DFT results

PbZnTe2, neutral missing Te atom (VTe) (next to 3 Pb) in a sheet, 36-atom cell, from the pure elements
functional: r2SCAN+rVV10
remark: doubtful: it includes the strain energy of another functional's geometry
defect formation energy: 1.91 eV

FePd5Cu6 (001) (Immm, #71), 17.2 Å film
functional: DFT (PBEsol)
average nearest-neighbor distance ⟨dNN⟩: 2.555 Å
slab thickness between the outermost nuclei: 15.39 Å
shortest interatomic distance d_min: 2.495 Å

Ti5InBi2 (I4/mcm), (100) surface, 10.6 Å film
functional: hybrid DFT (HSE06)
calculated VBM–CBM gap: 0.00 eV

Cd2Zn2TeS3 (Cm, #8)
functional: Stillinger-Weber (force field)
polycrystalline shear wave velocity: 2.573 km/s
elastic Debye temperature θD: 295.1 K

Ag2Sn2SiGe3Te8 (C2/m, #12)
functional: DFT (r2SCAN)
average bond length from Ge to its 6 closest atoms: 2.973 Å
average bond length from Si to its 6 closest atoms: 2.889 Å

Y3CBi (100) (P4/mbm, #127), 3.4 Å film
functional: v2-sregTM
workfunction: 2.85 eV

W3SeS (Cmcm, #63)
functional: rev-vdW-DF2
remark: doubtful: it includes the strain energy of another functional's geometry
enthalpy of formation: 0.00 eV/atom

RuAl2 (101) (I4/mmm, #139), 11.7 Å film
functional: hybrid DFT (HSE06)
calculated VBM–CBM gap: 0.00 eV
experiment: bulk RuAl2 (Fddd): band gap 0.3 eV (polycrystal, 95% dense, Arrhenius fit of resistivity above 500 K)

discandium carbide (P-3m1, #164), La incorporated on the Sc sublattice (LaSc), 1 in 18
functional: PET-OMat-S (machine-learned potential)
substitution energy E_sub: 1.02 eV

Ir2Ni (I4/mmm, #139)
functional: PET-OMat-S (machine-learned potential)
enthalpy of formation: 0.02 eV/atom

CsRb2IrO4 (I-4m2, #119), S incorporated on the O sublattice (SO), 1 in 16
functional: DFT (PBEsol)
total magnetic moment per cell: 8 μ_B
maximum local spin moment: 0.741 μ_B

W4Te3Se9 (P1, #1)
functional: hybrid DFT (HSE06)
electronic DOS in a window of about ±0.4 eV centered on the Fermi energy: 0.307 states/eV per atom

MgCd4S2Te3 (R3m, #160)
functional: hybrid DFT (HSE06)
lattice constant a: 4.430 Å
unit-cell parameter c: 54.30 Å

beta-nickel monoaluminide, Sn incorporated on the Ni sublattice (SnNi), 1 in 16
functional: MACE-MPA-0 (machine-learned potential)
substitution energy E_sub: 3.70 eV

Hf3Te2 (I4/mmm), Cu substituting for Hf (13-fold site), 1 in 15
functional: r2SCAN+rVV10
lattice constant a: 3.687 Å
unit-cell parameter c: 18.18 Å
average bond length at the dopant site (13 nearest neighbors): 3.248 Å
change in average atomic volume: -0.184 %

Ba3CaRu4O12 (Amm2, #38)
functional: PBEsol+DMFT
largest paramagnetic-state d-shell local moment at long times: 1.072 μ_B
largest instantaneous d-shell magnetic moment: 1.793 μ_B
quasiparticle mass enhancement: 2.240

LaAuCuGa2 (110) (P4/nmm, #129), 6.5 Å film
functional: SOGGA
calculated VBM–CBM gap: 0.00 eV

Sr2YTaO6 (P21/c)
functional: r2SCAN+D3(BJ)-ATM
V/N: 14.0 Å³ per atom
experiment: volume 14.04 Å³/atom (293 K, diffraction)

IrNiCu2Al4 (Cmm2, #35)
functional: hybrid DFT (HSE06)
electronic DOS in a window of about ±0.4 eV centered on the Fermi energy: 0.223 states/eV per atom

MnPtCu2 (I-4m2, #119), Au incorporated on the Cu sublattice (AuCu) (site 1 of 2), 1 in 16
functional: DFT (r2SCAN)
lattice constant a: 3.800 Å
unit-cell parameter c: 7.422 Å
average bond length at the dopant site (12 nearest neighbors): 2.717 Å
change in average atomic volume: 1.628 %

Ti3HfCN3 (Amm2), neutral N vacancy (next to 1 Hf and 5 Ti), 32-atom cell
functional: DFT (r2SCAN)
average nearest-neighbor outward relaxation at the defect site: 0.101 Å
displacement d_max of the most displaced host atom: 0.138 Å

dititanium carbide (I4_1/amd, #141), Gd incorporated on the Ti sublattice (GdTi), 1 in 16
functional: MGGAC
electronic DOS in a window of about ±0.4 eV centered on the Fermi energy: 0.513 states/eV per atom
spin polarization near the Fermi level: 0.52 %
total magnetic moment per cell: 7.616 μ_B
maximum local spin moment: 6.925 μ_B

PdPt4Ag3 (Amm2, #38)
functional: DFT (r2SCAN)
average bond length from Pd to its 12 closest atoms: 2.823 Å

Y2Pt3AlGe4 (P-4m2), Pb substituting for Ge (site 3 of 3), 1 in 16
functional: optPBE-vdW
remark: doubtful: it includes the strain energy of another functional's geometry
substitution energy E_sub: 1.54 eV